At the DFT (r2SCAN) level, substitutional Mn on the Cd site in chalcopyrite cadmium tin phosphide (space group #122) (1 in 8) shows a cell parameter a of 5.918 Å, a unit cell dimension c of 11.56 Å, an average distance from the dopant site to its 4 nearest neighbors of 2.476 Å and a relative variation of the volume per atom of -0.914 %. At the DFT (PBEsol) level, a neutral In-on-Al antisite in Sc3InAl2N6 (space group P-3m1) (48-atom cell, from the pure elements) shows a ΔEf of 3.4 eV. According to DFT (r2SCAN), ordered MgAl₀.₅Ga₁.₅O₄ (space group #166) has a volume of 10 Å³ per atom. At the r²SCAN+rVV10 level, the (110) surface plane of ordered W₁.₅Mo₀.₅Cr (space group #123) (8.6 Å film) shows a density of states within about 0.2 eV of the Fermi energy of 0.846 states/eV per atom. According to r²SCAN+D3(BJ), Al₄Ga₃Ba₂Si (space group #115) (remark: doubtful) has a density of states within about 0.4 eV of the Fermi energy of 0.197 states/eV per atom. At the DFT (r2SCAN) level, AgLa₂Sr (space group #99) shows a cell parameter a of 3.852 Å and a unit cell dimension c of 9.464 Å. At the DFT (LDA) level, a slab cut parallel to the (110) plane of Ni₂PdFe₂Mn (about 7 Å thick (on the ordered crystal's own axes)) shows a calculated band gap Eg of 0.0 eV. According to AM05, Sn₂Zn₂GeO₈ (space group #12) has a calculated band gap Eg of 1.6 eV. According to hybrid DFT (HSE06), the (11-20) surface of CaAg2Se2 (space group P-3m1) (6.4 Å film) has an electron affinity χ of 3.4 eV. At the TASK level, Fe₂Cs₆O₅ (space group #8) shows a maximum local spin moment of 3.581 μ_B. According to r²SCAN+D3(BJ), a 2D sheet of ordered ZrS₁.₅Se₀.₅ (space group #12) (2 layers) has an E_vac − E_VBM of 6.4 eV. Experiment gives ZrS1.5Se0.5 (alloy, P-3m1) an ionisation energy of 6.74 eV ((001) face, photoemission threshold). According to hybrid DFT (HSE06), the (010) surface of Ga3NPAs (space group Imm2) (3.7 Å film) has an E_vac − E_VBM of 5.1 eV. According to BEEF-vdW, Al₅AgNi₄ (space group #123) (remark: doubtful: it includes the strain energy of another functional's geometry) has an enthalpy of formation of -0.5 eV/atom. At the DFT (LDA) level, a neutral Pd-on-Al antisite in Mg5PdAl (space group P4/mmm) (56-atom cell, from the pure elements) (remark: doubtful: it includes the strain energy of another functional's geometry) shows a ΔEf of -1.2 eV. According to HSE03, substitutional Al on the B site (3-fold site) in Nb₃B₄ (space group #12) (1 in 20) has a density of states within about 0.4 eV of the Fermi energy of 0.264 states/eV per atom. According to hybrid DFT (HSE06), the (100) surface plane of Tl₂MgSiTe₄ (space group #121) (16.7 Å film) has a mean NN distance of 2.801 Å, a film thickness (nucleus to nucleus) of 15.69 Å and a closest atom–atom distance of 2.507 Å. According to DFT (PBEsol), a slab cut parallel to the (112̄0) plane of PdPtMg₄Ge₂ (about 9 Å thick, with Hg for the outermost Mg) has a mean NN distance of 2.616 Å, a vertical distance between the top and bottom atoms of 7.849 Å and a distance from a substituted site to the nearest host atom in the film of 2.804 Å. At the r²SCAN+D3(BJ) level, a sheet of ZrSnSSe3 (space group Pmn21) (2 layers) (remark: doubtful) shows an E_vac − E_VBM of 6.2 eV. At the DFT (r2SCAN) level, the (101̄0) surface plane of PdSc₆Si₂ (space group #189) (18.9 Å film) shows a mean NN distance of 2.755 Å, a film thickness (nucleus to nucleus) of 17.49 Å and a closest atom–atom distance of 2.652 Å. According to DFT (PBEsol), Au₂Pd₂₅Nb₉ (space group #71) (middle pair) has a density of states within about 0.4 eV of the Fermi energy of 0.508 states/eV per atom and an energy of the pair relative to the two isolated defects of -0.009 eV. According to DFT (PBEsol), S substituting for N in La4N2Se3 (space group C2/c) (1 in 8) has a calculated largest gap near EF of 1.574 eV and a calculated HOMO-LUMO energy gap ΔEHL of 0.000 eV. At the hybrid DFT (HSE06) level, a slab cut parallel to the (101̄0) plane of SnPtSc (about 8 Å thick, with Cu for the outermost Pt) shows a calculated band gap Eg of 0.0 eV. At the hybrid DFT (HSE06) level, the (100) surface plane of NiLaSrO₄ (space group #107) (3.8 Å film) shows an electron affinity χ of 3.8 eV. According to DFT (r2SCAN), Ir₃Co₅Ru₄ (space group #5) has a calculated band gap Eg of 0.0 eV. At the DFT (r2SCAN) level, FeNiSe4 (space group P21/c) shows a magnetic moment per atom of 0.3 μ_B/atom. According to DFT (PBEsol), Bi₂Mn₂Ca (space group #164) has a calculated HOMO-LUMO energy gap ΔEHL of 0.000 eV. At the DFT (PBEsol) level, PdNb₅Se₈ (space group #6) (middle pair) shows a density of states within about 0.4 eV of the Fermi energy of 0.421 states/eV per atom and an energy of the pair relative to the two isolated defects of 0.133 eV. According to DFT (PBEsol), the (100) surface plane of FeMoBaP₂ (space group #119) (5.8 Å film) has a magnetic moment per atom of 0.6 μ_B/atom. According to r²SCAN+SOC, a neutral Pt vacancy in Ga₆PdPtBa₂ (space group #166) (40-atom cell) has a density of states within about 0.4 eV of the Fermi energy of 0.331 states/eV per atom. At the hybrid DFT (HSE06) level, the (010) surface of Ca3Pd4Sn2 (space group C2/m) (6.8 Å film) (remark: doubtful) shows a density of states within about 0.2 eV of the Fermi energy of 0.502 states/eV per atom. At the hybrid DFT (HSE06) level, the (001) surface plane of AuZr₂C (space group #63) (9.3 Å film) shows a work function Φ of 3.8 eV. At the DFT (PBEsol) level, the (100) surface plane of WNb₂Si₂ (space group #127) (13.1 Å film) shows a density of states within about 0.2 eV of the Fermi energy of 0.492 states/eV per atom.